## SnCdO₂ (P4/nmm)
HSEsol results
calculated smallest direct gap: 1.935 eV

## HfSnS4 (R-3m)
PET-OMat-S (machine-learned potential) results
formation energy: -0.67 eV per atom

## 2H delafossite GaCuO₂, biaxial ε_∥ = +0.8%, (0001) plane
MACE-MPA-0+D3(BJ) (machine-learned potential) results
volume: 11.3 Å³ per atom
experiment: unstrained GaCuO2 (R-3m): volume = 11.32 Å³/atom (diffraction)

## V₂Ti₄HfN₇ (R3m), biaxial ε_∥ = -2.25%, (0001) plane
DFT (PBEsol) results
lattice constant a: 2.920 Å
lattice constant c: 51.78 Å
density: 7.425 g/cm³
mean distance to the nearest neighbour: 2.076 Å
shortest distance from Hf to its first shell of neighbours: 2.184 Å
longest distance from Hf to its first shell of neighbours: 2.184 Å

## Hf₂SrBaO₆ (Cmmm)
DFT (PBEsol) results
remark: without LO-TO splitting
highest zone-center phonon frequency: 801 cm⁻¹

## MgZn3O4 (Pmc21), Pmc21 order with 42% unlike pairs
DFT (PBE) results
density: 4.783 g/cm³
mean distance to the nearest neighbour: 1.994 Å
lattice constant a: 3.297 Å
lattice constant b: 11.37 Å
lattice constant c: 5.269 Å

## Ti₄LiNaO₈ (F4̄3m)
AM05 results
density of states within about 0.4 eV of the Fermi level: 0.347 states/eV per atom

## ZrHfSi₈C₁₀ (Cm)
DFT (PBE) results
mean electron effective mass: 0.36 electron masses

## NaLaOS (P4/nmm)
DFT-LDA results
calculated band gap: 3.07 eV

## PbBaGe₂O₆ (P4/mmm)
SevenNet-0 (machine-learned potential) results
formation energy: -1.73 eV per atom

## BP (P6̄m2)
GFN1-xTB (tight binding) results
volume: 11.0 Å³ per atom
experiment: BP (F-43m): volume = 11.68 Å³/atom (diffraction)

## NbTaY₂O₈ (C222), external pressure of 3 GPa
DFT (PBE) results
longest distance from O to its first shell of neighbours: 2.149 Å
change in volume: -1.856 %

## ordered Mg₀.₄Zn₀.₆O (Cm)
rigid-ion Morse (force field) results
bulk modulus: 139 GPa

## Al₂NP (R3m), biaxial ε_∥ = +3%, (0001) plane
DFT (PBEsol) results
lowest optical phonon at the zone centre (negative if imaginary): 149.0 cm⁻¹

## sulvanite-type NbCu₃S₄
DFT (PBE) results
bulk modulus: 41 GPa

## ordered Hf₀.₂₅Ti₁.₇₅N (Imm2)
DFT (PBEsol) results
lattice constant a: 6.067 Å
lattice constant b: 6.941 Å
lattice constant c: 7.086 Å
density: 6.339 g/cm³
mean distance to the nearest neighbour: 2.059 Å
shortest distance from N to its first shell of neighbours: 2.031 Å

## NaTl-type AlLi
AM05 results
bulk modulus: 54 GPa

## Sn₂Fe₃Mo₃ (Amm2)
AM05 results
calculated band gap: 0.00 eV

## Ag4Rh2HgSi (R3m)
PET-OMAD-S (machine-learned potential) results
bulk modulus: 144 GPa

## Co2NBr (P3m1)
MACE-MPA-0 (machine-learned potential) results
volume: 13.6 Å³ per atom

## PbS, sheet
PBE+SOC results
electron affinity: 3.15 eV

## NiW₃ (Pm3̄m)
r2SCAN meta-GGA results
density of states within about 0.2 eV of the Fermi level: 0.715 states/eV per atom
mean Fermi velocity: 5.602 10⁵ m/s

## HfZr2TaSi4 (Pmmm), at 3 GPa
DFT (PBE) results
volume: 17.1 Å³ per atom

## W2S3Se (P3m1), +0.5% biaxial strain in the (0001) plane
PBE+D3(BJ) results
energy relative to the unstrained cell: 0.789 meV/atom
mean in-plane stress, positive in tension: 1.395 GPa

## Al₃NiCo (R3m), biaxial ε_∥ = -2%, (0001) plane
DFT (PBEsol) results
net magnetic moment: 0.26 μB per atom

## AgSb₃ (Pm3̄m)
DFT (PBE) results
remark: doubtful
mean Fermi velocity: 6.929 10⁵ m/s

## PbAgPt (Imma), strained +0.75% in shear between [010] and [100]
DFT-LDA results
mean distance to the nearest neighbour: 2.801 Å
shortest distance from Pb to its first shell of neighbours: 3.005 Å
longest distance from Pb to its first shell of neighbours: 3.452 Å

## Ga₄Al₃As₇ (R3m)
DFT (PBE) results
density: 4.433 g/cm³
mean distance to the nearest neighbour: 2.484 Å
lattice constant a: 4.063 Å
lattice constant c: 69.53 Å
mean distance from the Al site to its 4 nearest neighbours: 2.482 Å

## MoSnS2Te2, sheet
DFT (PBE) results
density of states within about 0.2 eV of the Fermi level: 0.416 states/eV per atom

## Al₄Ni₃TmO₁₂ (Im3̄)
PBE+U results
lattice constant a: 7.161 Å

## ZnHg₂MgO₄ (Pmmm), external pressure of 8 GPa
r2SCAN meta-GGA results
lattice constant a: 3.246 Å
lattice constant b: 4.548 Å
lattice constant c: 6.475 Å
density: 9.638 g/cm³
mean distance to the nearest neighbour: 2.274 Å
shortest distance from Mg to its first shell of neighbours: 2.273 Å

## ordered Cd₀.₂₅Zn₀.₇₅O (Cm), external pressure of 12 GPa
HSE06@PBE results
calculated band gap: 2.01 eV
experiment: Cd0.25Zn0.75O (alloy, P63mc): band gap = 2.46 eV (film, near-band-edge luminescence)